Within PBEsol with spin–orbit coupling, L12-ordered CuAu₃ is found to have an EPC constant λ of 0.21, a percentage of the electron-phonon coupling constant λ from the three lowest branches of 44 %, a SC transition temperature (Tc) of 0.00 K, a superconducting Tc from anisotropic theory of 0.00 K, an electronic heat capacity coefficient renormalised by electron-phonon coupling of 3.6 mJ/(K² mol of formula units) and a N(E_F) for both spins of 0.32 per eV per atom. FeAs₂O₆ [C2/m, no. 12] was studied in r²SCAN+U and HSE06, where its total (electronic + ionic) dielectric constant equals 10. Within r²SCAN with spin–orbit coupling, 6R-CaGe₂ [R-3m, no. 166] (remark: The undoped crystal's own electrons and holes change the coefficient by 10 μV/K or more up to 10²⁰ per cm³ at 300 K, up to 10²⁰ at 600 K and up to 10²⁰ at 900 K, and the second set's often at heavier doping and lower temperature too. Those values, of which some even have their sign reversed, hang on the overlap, and on giving electrons and holes the same relaxation time. r2SCAN can close a real gap. HSE06 gives these bands no gap) is found to have a Seebeck coefficient at zero doping and 300 K with 1/τ(E) ∝ DOS(E) of 48 μV K⁻¹, a Seebeck coefficient at zero doping and 600 K with 1/τ(E) ∝ DOS(E) of 71 μV K⁻¹ and a Seebeck coefficient at zero doping and 900 K with 1/τ(E) ∝ DOS(E) of 64 μV K⁻¹. Within r2SCAN, CaCuAs [P6₃/mmc, no. 194] (T = 600 K) is found to have a median phonon mean free path for heat conduction of 11 nm, a v_median of heat-carrying phonons of 2.7 km s⁻¹ and a median τ_ph (heat carriers) of 3.4 ps. SrGeV₂O₈ [C2/c, no. 15] was studied in HSE06, where its high-frequency dielectric constant equals 3.45, its refractive index n equals 1.86, its optical birefringence equals 0.074, its optical reflectivity at photon energies below E_g equals 0.090 and its electronic polarisability equals 17.7 Å³ per formula unit. Mg₄VO₅ [I4/m, no. 87] was studied in r²SCAN+U, where its maximum phonon wavenumber equals 684 cm-1, its average phonon frequency equals 388 cm-1, its Debye temperature from the mean phonon frequency equals 745 K, its largest phonon DOS gap equals 0 cm-1, its zero-point energy equals 72.2 meV atom⁻¹ and its mass-specific isochoric heat capacity at 298 K equals 0.815 J g⁻¹ K⁻¹. Within r²SCAN with spin–orbit coupling, n-type carriers in IrBiP [P2₁/c, no. 14] (remark: The undoped crystal's own electrons and holes change the coefficient by 10 μV/K or more up to 10¹⁸ per cm³ at 300 K, up to 10¹⁹ at 600 K and up to 10²⁰ at 900 K, and the second set's often at heavier doping and lower temperature too. Those values, of which some even have their sign reversed, hang on the gap, and on giving electrons and holes the same relaxation time. r2SCAN usually makes a gap too narrow. HSE06 gives these bands a gap of 0.44 eV) is found to have a maximum power factor divided by relaxation time at 300 K of 8.1 ×10¹⁰ W/(m K² s), a maximum power factor divided by relaxation time at 600 K of 26 ×10¹⁰ W/(m K² s) and a maximum power factor divided by relaxation time at 900 K of 44 ×10¹⁰ W/(m K² s). Within r2SCAN, Sc₂O₂(SeO₃) [P2₁/c, no. 14] (T = 300 K) is found to have a lattice thermal conductivity along the a axis within a single 100 nm grain of 2.6 W/(m·K), a b-axis lattice thermal conductivity of a single 100 nm grain of 2.9 W/(m·K) and an intragranular κ_lat along the c axis (grain size 100 nm) of 2.6 W/(m·K). Within r2SCAN, LaAl₃(BO₃)₄ [R32, no. 155] (remark: signs depend on the cell's orientation) is found to have an e11 component of the piezoelectric stress tensor of 0.96 C m⁻² and an e14 component of the piezoelectric stress tensor of -0.31 C m⁻². Holes in Li₂CrO₄ [R-3, no. 148] was studied in HSE06 with spin–orbit coupling (remark: The holes are so heavy that they may hop rather than move in bands, which the calculation assumes), where its thermopower S with 1e+18 carriers/cm³ at 900 K equals 851 μV K⁻¹, its thermopower S with 1e+19 carriers/cm³ at 900 K equals 653 μV K⁻¹, its thermopower S with 1e+20 carriers/cm³ at 900 K equals 454 μV K⁻¹ and its thermopower S with 1e+21 carriers/cm³ at 900 K equals 255 μV K⁻¹. Holes in Ag2GeF6 [P21/c] was studied in HSE06 with spin–orbit coupling (remark: The holes are so heavy that they may hop rather than move in bands, which the calculation assumes), where its maximum power factor divided by relaxation time at 300 K equals 2.4 ×10¹⁰ W/(m K² s), its maximum power factor divided by relaxation time at 600 K equals 2.1 ×10¹⁰ W/(m K² s) and its maximum power factor divided by relaxation time at 900 K equals 1.8 ×10¹⁰ W/(m K² s). Within r²SCAN and r²SCAN+rVV10, Ge4SiS6 [Cc] (remark: signs depend on the cell's orientation) is found to have a r33^el of 0.95 pm/V, a r42^el of -0.47 pm/V, a r21^el of -0.08 pm/V, a r51^el of -0.57 pm/V, a r53^el of -0.13 pm/V and a r31^el of -0.09 pm/V. N-type carriers in elpasolite Cs₂NaScF₆ [Fm-3m, no. 225] was studied in HSE06 with spin–orbit coupling (remark: The electrons are so heavy that they may hop rather than move in bands, which the calculation assumes), where its thermopower S with 1e+18 carriers/cm³ at 600 K equals -885 μV K⁻¹, its thermopower S with 1e+19 carriers/cm³ at 600 K equals -686 μV K⁻¹, its thermopower S with 1e+20 carriers/cm³ at 600 K equals -488 μV K⁻¹ and its thermopower S with 1e+21 carriers/cm³ at 600 K equals -289 μV K⁻¹. Within r2SCAN, LaMoN₃ [R3c, no. 161] is found to have a mean force-constant self-term for La of 136 N/m, a mean force-constant self-term for Mo of 502 N/m and a mean force-constant self-term for N of 222 N/m. Holes in NaAlO2 [Pna21] was studied in r²SCAN with spin–orbit coupling, where its thermopower S with 1e+18 carriers/cm³ at 600 K equals 833 μV K⁻¹, its thermopower S with 1e+19 carriers/cm³ at 600 K equals 634 μV K⁻¹, its thermopower S with 1e+20 carriers/cm³ at 600 K equals 436 μV K⁻¹ and its thermopower S with 1e+21 carriers/cm³ at 600 K equals 238 μV K⁻¹. BeCN₂ [I-42d, no. 122] (T = 600 K) was studied in r2SCAN, where its 50% thermal conductivity accumulation frequency at 100 nm grain size equals 155 cm-1 and its 90% thermal conductivity accumulation frequency at 100 nm grain size equals 348 cm-1. N-type carriers in Ba₃GeS₅ [Pnma, no. 62] was studied in r²SCAN with spin–orbit coupling, where its thermopower S with 1e+18 carriers/cm³ at 900 K equals -679 μV K⁻¹, its thermopower S with 1e+19 carriers/cm³ at 900 K equals -481 μV K⁻¹, its thermopower S with 1e+20 carriers/cm³ at 900 K equals -285 μV K⁻¹ and its thermopower S with 1e+21 carriers/cm³ at 900 K equals -101 μV K⁻¹. GeSeS [P2₁/c, no. 14] was studied in r²SCAN+rVV10 and r²SCAN, where its vibrational frequency with the highest IR intensity equals 367 cm-1, its intensity of the strongest IR band equals 265 km/mol, its IR intensity summed over all modes equals 620 km/mol and its highest longitudinal-optic (LO) polar mode frequency equals 405 cm-1. MgZn₂S₃ [Imm2, no. 44] (T = 300 K) was studied in r2SCAN, where its lattice thermal conductivity κ_L equals 17 W/(m·K), its lattice contribution to thermal conductivity in the isotopically pure limit equals 18 W/(m·K), its phonon thermal conductivity κ_ph in grains of size 100 nm equals 6.6 W/(m·K), its phonon thermal diffusivity equals 9.5 mm²/s, its volumetric heat capacity at constant volume equals 1.80 MJ/(m³ K) and its heat-capacity-weighted anharmonic linewidth-to-frequency ratio in percent equals 1.4. Cd₂SeS [P-4m2, no. 115] was studied in r²SCAN and r²SCAN+rVV10, where its ordinary refractive index equals 2.452 and its refractive index for polarisation parallel to the c-axis equals 2.447. As measured, Cd2SeS (alloy, P63mc) has a refractive index of 2.35 (film, transmission). Within r2SCAN, Cu2Ge3O8 [C2/m] is found to have a u_rms(O) along a at 298 K of 0.071 angstrom, a root-mean-square displacement of oxygen atoms along b at 298 K of 0.064 angstrom and an rms displacement of O along c at 298 K of 0.069 angstrom. Ba2HfZrN4 [P4mm] was studied in r2SCAN (remark: signs depend on the cell's orientation), where its r51^el equals 0.41 pm/V, its r33^el equals -0.78 pm/V and its r13^el equals 0.42 pm/V. Within r2SCAN, Ca7IrN6 [Ibam] is found to have a mean force-constant self-term for Ca of 124 N/m, a mean force-constant self-term for Ir of 329 N/m and a mean force-constant self-term for N of 145 N/m. La6FeSn2S14 [P3] was studied in r²SCAN and HSE06, where its high-frequency dielectric constant equals 6.28, its lattice contribution to the static dielectric constant equals 12.0, its refractive index n equals 2.51, its optical birefringence equals 0.001, its optical reflectivity at photon energies below E_g equals 0.185 and its electronic polarisability equals 85.3 Å³ per formula unit.